First-principles data

Task: estimate the PBEsol result for TaNbRu4Cu2 [I4/mmm] (remark: without LO-TO splitting).
Answer: highest zone-center phonon frequency 246 cm-1

Q: What does PBEsol give for Ta$_6$VTi [P4/mmm] (remark: without LO-TO splitting)?
A: The highest zone-center phonon frequency is 236 cm-1.

Task: estimate the EAM (force field) result for Pb$_4$AgNi [P4/mmm] (remark: without LO-TO splitting).
Answer: highest zone-center phonon frequency 129 cm-1

Q: What does PBEsol give for Cu$_3$Ni$_2$Zr [P6/mmm] (remark: without LO-TO splitting)?
A: The highest zone-center phonon frequency is 370 cm-1.

Q: What does PBEsol give for TiMo5AlAg [Pmm2] (remark: without LO-TO splitting)?
A: The highest zone-center phonon frequency is 330 cm-1.

Q: What does HSE06 give for Li$_2$NaP [R3m] (remark: without LO-TO splitting)?
A: The highest zone-center phonon frequency is 480 cm-1.

Q: What does EAM (force field) give for PdPt$_5$ [Cmmm] (+3% shear, axes [001] and [100]) (remark: without LO-TO splitting)?
A: The highest zone-center phonon frequency is 183 cm-1.

Task: estimate the rVV10 result for GeBi2Te4 [R-3m] (-2.4% uniaxial strain along [1-100]) (remark: without LO-TO splitting).
Answer: highest zone-center phonon frequency 142 cm-1
Experimentally, unstrained GeBi2Te4 (R-3m) has a highest zone-centre phonon of 152 cm⁻¹ (single crystal, 300 K, Raman scattering).

Q: What does PET-OMat-S+D3(BJ) (machine-learned potential) give for Cu2Ga2STe3 [C2] (+3.6% shear strain between [100] and [010]) (remark: without LO-TO splitting)?
A: The highest zone-center phonon frequency is 308 cm-1.

Task: estimate the HSE06 result for Pt$_2$Sn$_2$S$_7$Te [Cm] (+5.4% shear, axes [001] and [010]) (remark: without LO-TO splitting).
Answer: highest zone-center phonon frequency 345 cm-1

Task: estimate the PBEsol result for HgCd3S2Te2 [P3m1] (remark: without LO-TO splitting).
Answer: highest zone-center phonon frequency 273 cm-1

Task: estimate the r2SCAN result for Cd$_4$Mg$_2$S$_3$Se$_3$ [P3m1] (ε$_{biax}$ = +1% in the (0001) plane) (remark: without LO-TO splitting).
Answer: highest zone-center phonon frequency 362 cm-1